DFT results

rSCAN run on L12 Pt3In in Pm-3m finished: density of states within about 0.2 eV of the Fermi level = 0.715 states/eV per atom, mean Fermi velocity = 4.180 10⁵ m/s
DFT-PBE run on Cd4S3Se in R3m finished: mean electron mass = 0.10 m_e
DFT-PBE run on RuCu3 in Pmmm finished: density = 9.665 g/cm³, mean distance to the nearest neighbour = 2.512 Å, lattice constant a = 2.512 Å, lattice constant b = 3.759 Å, lattice constant c = 5.307 Å, mean distance from the Ru site to its 12 nearest neighbours = 2.619 Å
rigid-ion Morse (force field) run on rutile SnO2 in P42/mnm, +2% biaxial strain in the (110) plane finished: lowest optical phonon at the zone centre (negative if imaginary) = 166.2 cm⁻¹
DFT (LDA) run on Mg3Zn2Cd3S8 in Pm finished: mean electron mass = 0.18 m_e
PET-OMat-S (machine-learned potential) run on zirconia in Pca21, +2% (100) biaxial strain finished: volume = 11.9 Å³/atom; vs measured: unstrained ZrO2 (Pca21): volume 11.28 Å³/atom (diffraction)
revTPSS run on TaReS2Se2 in P-6m2 finished: calculated band gap = 0.00 eV
DFT-PBEsol run on ZrTi3Si8 in C222, ε_[100] = +2%, uniaxial finished: density of states within about 0.4 eV of the Fermi level = 0.350 states/eV per atom, energy relative to the unstrained cell = 5.146 meV/atom, uniaxial stress, positive in tension = 5.913 GPa
MS2 run on CdZnSSe in P3m1 finished: calculated band gap = 0.97 eV; vs measured: Cd0.5Zn0.5S0.5Se0.5 (wurtzite, P63mc): band gap 2.45 eV (film, 300 K, optical transmission)
PET-MAD-S 1.6+D3(BJ) (machine-learned potential) run on YSc3Al4N8 in R-3m finished: bulk modulus = 214 GPa
AM05+U run on Hf3TiO8 in Cmmm finished: volume = 10.3 Å³/atom
DFT-r2SCAN run on RuCoSi4 in R-3m, 1.5 GPa finished: lattice constant a = 3.706 Å, lattice constant c = 20.51 Å, density = 5.560 g/cm³, mean distance to the nearest neighbour = 2.298 Å
DFT-PBEsol run on CrPd3Co2O6 in C2/m, +1.5% (001) biaxial strain finished: longest distance from Cr to its first shell of neighbours = 1.947 Å, strain normal to the (001) plane = -0.863 %
DFT-PBEsol run on NbNiSi in F-43m finished: calculated band gap = 0.00 eV
r²SCAN+D3(BJ) run on NbW2ReS8 in Pmm2, -1.6% (010) biaxial strain finished: lattice constant a = 3.184 Å, lattice constant b = 12.02 Å, lattice constant c = 5.465 Å, density = 7.169 g/cm³, mean distance to the nearest neighbour = 2.393 Å, shortest distance from W to its first shell of neighbours = 2.393 Å
rev-vdW-DF2 run on scandium nitride in P-6m2 finished: energy relative to the rocksalt structure = 529.5 meV/atom
MACE-MPA-0 (machine-learned potential) run on AgGaHf2O6 in P4/mmm (remark: without LO-TO splitting) finished: top optical phonon = 753 cm-1
DFT-r2SCAN run on Sn3In2O6 in I4/mmm, at the lattice parameters of Pb3In2O6 finished: hole mass (harmonic mean over directions) = 0.690 m_e
DFT-PBEsol run on HfSnS4, 2D form finished: ionization energy = 6.52 eV
DFT-PBE run on Ni7Au in P4/mmm finished: density of states within about 0.2 eV of the Fermi level = 1.739 states/eV per atom, spin polarisation near the Fermi level = -79.97 %, largest spin moment on one atom = 0.686 μB
MACE-MPA-0 (machine-learned potential) run on gallium ferrite in R32 (remark: not the ground state) finished: volume = 10.3 Å³/atom
PET-OMat-S (machine-learned potential) run on Al2PAs in Pm finished: elastic Debye temperature = 444.8 K
DFT-PBEsol run on InGaTe2 in I222, ε_[100] = -1%, uniaxial (remark: doubtful: the gap is so narrow that the bands may be crossed or inverted) finished: calculated smallest direct gap = 0.029 eV
PET-OMAD-S (machine-learned potential) run on Li4PdCdAl2 in R3m finished: shear modulus (Hill average) = 28.95 GPa, Young's modulus (Hill average) = 74.06 GPa, elastic constant C11 = 110.9 GPa, elastic constant C12 = 35.62 GPa, elastic constant C13 = 22.60 GPa, elastic constant C33 = 119.6 GPa